DFT results

With r2SCAN, we obtain for MoCoSi in P4/nmm, #129 a polycrystalline transverse sound velocity of 4.068 km/s and an elastic-constant Debye temperature TD of 580.9 K.
With rev-vdW-DF2, we obtain for MnGeO₂ in P4/nmm, #129 an average volume per atom of 14.2 A^3/atom.
Calculations on CsNaZn₃O₄ in Cm, #8 with EV93 yield a mh* (harmonic average over directions) of 1.490 m_e.
Calculations on 4H-Ge in P6₃/mmc, #194 with SOGGA yield an average volume per atom of 22.5 A^3/atom. Experiment gives Ge (Fd-3m) a volume of 22.63 Å³/atom (298 K, diffraction).
With PBEsol, we obtain for tetragonal SrCuO₂ (biaxially strained by -3.6% in the (100) plane, cell otherwise fixed) an electronic DOS in a window of about ±0.2 eV centered on the Fermi energy of 0.170 states/eV per atom, an average band velocity magnitude at EF of 6.921 10⁵ m/s, an energy relative to the unstrained structure of 32.12 meV per atom and a ⟨σ∥⟩ (tension positive) of -12.21 GPa.
With sX-LDA, we obtain for LiNbCoAl in P4₂/mmc, #131 a highest spin moment of any atom of 2.250 Bohr magnetons.
With MACE-MPA-0 (machine-learned potential), we obtain for Fe₄PtPd in F4̄3m, #216 an aggregate compressional wave velocity VP of 4.992 km/s, a polycrystalline transverse sound velocity of 2.688 km/s and an elastic-constant Debye temperature TD of 378.9 K.
Calculations on Hf2ZrTiO8 in P-42m (+1% biaxial strain in the (001) plane, other dimensions held) with PBEsol yield an average nearest-neighbor distance of 2.000 Å, a shortest bond length from Zr to its first coordination sphere of 2.098 Å and a largest Zr–ligand distance in the first coordination shell of 2.343 Å.
Calculations on Ta2WB6 in R-3m (+2% uniaxial strain along [11-20]) with vdW-DF-C09 yield an electronic DOS in a window of about ±0.2 eV centered on the Fermi energy of 0.383 states/eV per atom.
Calculations on Ti₂Ag₅ in I4/mmm, #139 with BEEF-vdW yield a calculated energy gap of 0.00 eV.
With MACE-MPA-0 (machine-learned potential), we obtain for MnAu₄Cd₃ in I4/mmm, #139 a formation energy of -0.14 eV atom⁻¹.
Calculations on Co3Pd in Pmmn with EAM (force field) yield a G_VRH of 53.95 GPa, an E_Hill of 147.0 GPa, a Poisson's ratio νH in the Hill approximation of 0.363, an aggregate compressional wave velocity VP of 5.092 km/s, a polycrystalline transverse sound velocity of 2.362 km/s and an elastic-constant Debye temperature TD of 344.4 K.
With HSE03, we obtain for Ca₃GeO in Imma, #74 (-1% axial strain in the [100] direction) a calculated energy gap of 0.46 eV. Measurements on unstrained Ca3GeO (Imma) find a band gap of 0.8 eV (powder, diffuse reflectance).
Calculations on Tl3AgH4 in Imm2 with PET-OMat-S (machine-learned potential) yield a formation energy of 0.27 eV atom⁻¹.
With LDA, we obtain for Ga₂S₂ClI in Pmm2, #25 an average electron effective mass of 1.03 m_e.
Calculations on Cu₂ZnVS₄ in I4̄2m, #121 with PBEsol (remark: doubtful: it relaxed to a cell whose proportions differ from the given one's by over 8%) yield a magnetic moment per atom of 0.12 Bohr magnetons per atom.